DFT results

crystal  symmetry  case  method  remark  result  measured
TaNbO5  P21/m, #11  shear strain of +2.25% between the [010] and [100] directions  GGA-PBE  -  mean nearest-neighbour (NN) spacing 1.882 Å; shortest Ta nearest-neighbour distance 1.844 Å; d_max from Ta to its first coordination shell 2.219 Å  -
ordered Zr0.25Ti0.75GeSi  C2, #5  uniaxial ε_[001] = +1%, ε_⊥ = 0  PET-MAD-S 1.6 (machine-learned potential)  -  energy difference ΔE with respect to the unstrained lattice 1.387 meV atom⁻¹; uniaxial stress (tension positive) 2.818 GPa  -
3R-tungsten disulphide  R3m, #160  -  LDA  -  average volume per atom 17.1 A^3/atom  volume = 17.74 Å³/atom (diffraction)
Ni2AsBr  P-4m2  -  MACE-MPA-0 (machine-learned potential)  -  polycrystalline shear modulus in the Voigt-Reuss-Hill approximation 13.77 GPa; Young's modulus (Voigt–Reuss–Hill average) 37.60 GPa; elastic constant C11 70.02 GPa; elastic constant C12 16.65 GPa; elastic constant C13 36.69 GPa; elastic constant C33 130.9 GPa  -
In3Al2BN6  P31m, #157  uniaxial strain ε = -0.5% along [0001]  PBE0@PBE  -  calculated min. direct gap 2.534 eV  -
Na10EuCd12  I-43m  -  PBE+U  -  a 11.28 Å  -
Ba2Zr6BCl17  I4/m, #87  biaxially strained by +2.4% in the (110) plane  GGA-PBEsol  -  average volume per atom 25.6 A^3/atom  unstrained Ba2Zr6BCl17 (I4/m): volume = 25.01 Å³/atom (diffraction)
Ba2AgO6I  Fm-3m  at 6 GPa  GGA-PBEsol  -  a 8.277 Å; theoretical density 7.091 g cm⁻³; mean nearest-neighbour (NN) spacing 2.141 Å; shortest Ba nearest-neighbour distance 2.931 Å; d_max from Ba to its first coordination shell 2.931 Å; change in cell volume -4.920 %  -
B2 MgAg  Pm-3m, #221  biaxially strained by +1.5% in the (111) plane  SevenNet-0 (machine-learned potential)  -  lowest zone-center optical phonon frequency (negative if imaginary) 160.5 1/cm  -
InAl2N3  Cc, #9  biaxially strained by -1.5% in the (001) plane  GGA-PBEsol  -  average volume per atom 11.7 A^3/atom  -
ordered Ba0.5Ca0.5TiO3  P4/mmm, #123  uniaxial strain ε = -2% along [001]  PW91  doubtful  hole effective mass (harmonic mean over directions) 1.147 m_e  -
ordered In0.75Ga0.25Se  Pm, #6  -  PET-MAD-S 1.6+D3(BJ) (machine-learned potential)  without LO-TO splitting  highest optical phonon frequency at Γ 261 1/cm  -